Calculated properties

Q: What does DFT-r2SCAN give for the CoTi2Se4 (100) surface [C2/m, No. 12] (slab: large)?
A: The adsorption energy of H by r2SCAN is 0.18 eV, the adsorption energy of OH by r2SCAN is -0.42 eV and the adsorption energy of H less that of OH by r2SCAN is 0.59 eV.

Q: What does DFT-r2SCAN give for Zn23Cr7TiSnN32 [Cm]?
A: The density is 5.61 g/cm³, the energy above competing phases is 24 meV/atom and the cohesive energy is 3.71 eV/atom.

Q: What does DFT-r2SCAN give for Rb3BaIO6 [R-3c]?
A: The volume is 20.0 Å³ per atom.

Task: estimate the DFT-r2SCAN result for B2 MgAg [Pm-3m].
Answer: volume 18.0 Å³ per atom
Measurements on it find a volume of 17.64 Å³/atom (diffraction).